DFT results

At the MACE-MPA-0+D3(BJ) (machine-learned potential) level, Cs2BaPbI6 (P4/mmm) shows a mean atomic volume of 55.0 Å3/atom.
According to MACE-MPA-0 (machine-learned potential), BaSrPt2O6 (P-6m2) has a formation energy of -1.58 eV per atom.
At the GLLB-SC level, rhombohedral BaTiO3 ((0001) biaxial strain, ε = -1.2%) (remark: doubtful) shows a harmonic mean of the directional hole effective masses of 1.482 mₑ.
According to GGA-PBE, a sheet of Sn3Se5S (-1% biaxial strain in its plane) has a mean distance to the closest neighbouring atom of 2.672 Å, a vertical distance between the top and bottom atoms of 3.229 Å, a minimum first-shell coordination distance d_min of Se of 2.715 Å and a largest Se–ligand distance in the first coordination shell of 2.733 Å.
At the PBE+U level, Li2Ni2B2O7 (P-31c) shows a unit cell dimension a of 4.833 Å and a c-axis length of 14.43 Å.
At the mBJ level, ScInSi2O7 (C2) (6 GPa) shows an average electron effective mass of 0.83 mₑ.
At the PET-OMat-S (machine-learned potential) level, CaPbTi2S6 (P4/mmm) shows a lowest zone-centre optic mode frequency (negative when imaginary) of -170.2 cm⁻¹.
At the GGA-PBE level, Rb2GeClI5 (I4mm) (2 GPa) shows a unit cell dimension a of 7.863 Å, a c-axis length of 10.62 Å, a mass density of 4.619 g/cm3, a mean distance to the closest neighbouring atom of 2.902 Å and a mean radius of the first coordination shell around the germanium site of 2.337 Å.
At the GGA-PBEsol level, ordered In0.5Ga0.5P (P3m1) shows a mean atomic volume of 22.7 Å3/atom.
At the GGA-PBEsol level, PbSnZr2O6 (P4/mmm) (remark: doubtful) shows a harmonic mean of the directional hole effective masses of 0.424 mₑ.
According to PET-OMat-S (machine-learned potential), ordered Ga1.5Al0.5NAs (P3m1) has a mean atomic volume of 16.9 Å3/atom.
At the GGA-PBEsol level, GaAl2Sb3 (P3m1) shows a compression modulus of 53 GPa.
According to GGA-PBE, CsInMoWO8 (P3m1) (remark: doubtful) has an average electron effective mass of 3.40 mₑ.
At the PW91 level, Ti3Mo2N5 (R-3m) shows a near-Fermi-level density of states (DOS, window half-width ≈ 0.2 eV) of 0.499 states/eV per atom.
At the DFT-LDA level, ordered Al0.5Ga0.5N (P3m1) shows a mean atomic volume of 10.7 Å3/atom.
According to GGA-PBE, Ba2VNbO6 (P4/mmm) (+1.5% uniaxial strain along [001]) has a near-Fermi-level density of states (DOS, window half-width ≈ 0.2 eV) of 0.274 states/eV per atom and a spin polarisation of the electronic states near the Fermi level of 52.71 %.
According to SCAN, ordered In0.5Al0.5Sb (P3m1) has a mean atomic volume of 31.9 Å3/atom.
At the PET-OMat-S (machine-learned potential) level, MgSb2 (I4/mmm) (remark: doubtful: it relaxed to a cell whose proportions differ from the given one's by over 8%) shows a ΔE relative to P21/m of 71.95 meV/atom.
At the PBE+D3(BJ) level, AuAlTeSe (Pmm2) (6 GPa) shows a volumetric change of -11.00 %.
At the GGA-PBEsol level, CoRh4Al5 (P4/m) (10 GPa) shows a near-Fermi-level density of states (DOS, window half-width ≈ 0.2 eV) of 0.275 states/eV per atom.
At the GGA-PBEsol level, ordered MgGa0.5Al1.5O4 (Cm) (uniaxial strain ∥ [010]: +2.4%) shows a harmonic mean of the directional hole effective masses of 1.166 mₑ, a strain energy Es of 2.548 meV/atom and a σ (uniaxial, tension positive) of 3.458 GPa.
At the GGA-PBEsol level, PbMoO5 (Amm2) (remark: doubtful: the gap is so narrow that the bands may be crossed or inverted) shows a calculated energy gap of 0.09 eV.
According to GGA-PBE, Fe2PtNi (P3m1) has a net magnetization of 1.61 μB/atom.
At the DFT-LDA level, OsPb (P213) shows a mean atomic volume of 18.5 Å3/atom.
According to GGA-PBE, delta′-NbN (initial space group P63/mmc) has a mean atomic volume of 10.7 Å3/atom. In the lab, it shows a volume of 10.55 Å³/atom (diffraction).
At the r2SCAN meta-GGA level, B2 HfRu shows a formation energy of -0.90 eV per atom. In the lab, HfRu (Pm-3m) shows a formation enthalpy of -183.6 kJ/mol (calorimetry).
At the GW (G₀W₀@PBE) level, As2S3 (R-3m) shows a calculated energy gap of 0.97 eV. Experiment gives As2S3 (amorphous) an optical gap of 2.27 eV.
At the vdW-DF2 level, YSc2Ga3N6 (C2) (+0.5% biaxial strain in the (010) plane) shows a calculated energy gap of 1.58 eV.
At the GGA-PBE level, ordered Cs0.5Rb0.5GeCl3 (P4/mmm) shows an average electron effective mass of 0.14 mₑ.
According to PET-OMat-S (machine-learned potential), CrFeNi2P2 (P-62m) has a compression modulus of 179 GPa.
According to GGA-PBEsol, cubic perovskite PbSnO3 (Pm-3m) has a GH of 82.73 GPa, a Hill Young's modulus EH of 207.5 GPa, a single-crystal elastic constant C11 of 256.2 GPa, a single-crystal elastic constant C12 of 82.99 GPa and a single-crystal elastic constant C44 of 80.24 GPa.
According to optB88-vdW, ScGaO3 (C2/m) (remark: doubtful) has an average electron effective mass of 1.19 mₑ.